Simulation summary

ilmenite-type ZnTiO3 (R-3) by MACE-MPA-0 (machine-learned potential) → volume per atom 10.7 Å³ per atom
tetragonal SrPbH4 (P4/nmm, no. 129) by vdW-DF-C09 → volume per atom 14.4 Å³ per atom
rhombohedral ordered Hg0.875Zn0.125Se0.375Te0.625 (R3m, no. 160), under biaxial strain of +1.5% in the (0001) plane by Stillinger-Weber (force field) → volume per atom 31.3 Å³ per atom
α-SnO (P4/nmm), started as P4/nmm by rev-vdW-DF2 → volume per atom 17.9 Å³ per atom; vs observed: volume 17.48 Å³/atom (diffraction)